First-principles data

- ordered BaZr<sub>0.5</sub>Ti<sub>0.5</sub>O<sub>3</sub> (No. 25): HSE06 calculated band-gap energy 3.85 eV [experiment: BaZr0.5Ti0.5O3 (alloy, Pm-3m): band gap = 3.3 eV (diffuse reflectance)]
- ordered Li<sub>2</sub>MgSi<sub>0.5</sub>Sn<sub>0.5</sub> (No. 35), ε_[001] = -1%, uniaxial: WC calculated band-gap energy 0.00 eV
- stannite copper cadmium tin selenide, ε_[110] = +2%, uniaxial: r²SCAN+D3(BJ) calculated band-gap energy 0.00 eV [experiment: unstrained Cu2CdSnSe4 (stannite, I-42m): band gap = 0.94 eV (direct)]
- zinc-blende aluminium antimonide: GW (G₀W₀@PBE) calculated band-gap energy 1.70 eV [experiment: band gap = 1.6 eV (sphalerite, 298 K)]
- cubic potassium silicofluoride (No. 225): HSE06@PBE calculated band-gap energy 9.94 eV [experiment: optical gap = 9.6 eV (powder, 7.3 K, exciton peak in synchrotron VUV luminescence excitation spectrum)]
- Sb<sub>4</sub>Bi<sub>3</sub>Br<sub>3</sub> (No. 12), at p = 4 GPa: PBEsol calculated band-gap energy 0.00 eV
- GaAlSe<sub>3</sub> (No. 8): HSE06@PBE calculated band-gap energy 1.38 eV
- Ge<sub>2</sub>SbAsTe<sub>5</sub> (No. 156), (0001) biaxial strain, ε = +0.8%: HSE06@PBE (remark: doubtful: the step to a band edge, which was taken from another method's bands, may not hold here) calculated band-gap energy 0.35 eV
- baria (No. 129), fixed PbO cell: rev-vdW-DF2 calculated band-gap energy 1.48 eV [experiment: unstrained BaO (Fm-3m): band gap = 4.2 eV (single crystal)]
- ordered Hf<sub>0.5</sub>Zr<sub>0.5</sub>O<sub>2</sub> (No. 11), (010) biaxial strain, ε = -1%: HSE06@PBE calculated band-gap energy 6.20 eV
- Zr<sub>2</sub>WTiSi<sub>4</sub> (No. 6), ε_[100] = -2.4%, uniaxial: RPBE calculated band-gap energy 0.00 eV
- ordered K<sub>0.5</sub>Li<sub>0.5</sub>Te (No. 194): HSE06 calculated band-gap energy 0.75 eV
- Ga<sub>2</sub>AlB<sub>2</sub>N<sub>5</sub> (No. 44), (001) biaxial strain, ε = -2.4%: r²SCAN calculated band-gap energy 3.24 eV
- SnSi<sub>13</sub> (No. 146), fixed GeSi<sub>13</sub> cell: HSE03 calculated band-gap energy 0.94 eV
- ordered Sc<sub>0.75</sub>In<sub>0.25</sub>N (No. 221): HSE06 calculated band-gap energy 1.31 eV
- ordered Ge<sub>0.125</sub>Si<sub>0.875</sub> (No. 115): PBE0 calculated band-gap energy 1.81 eV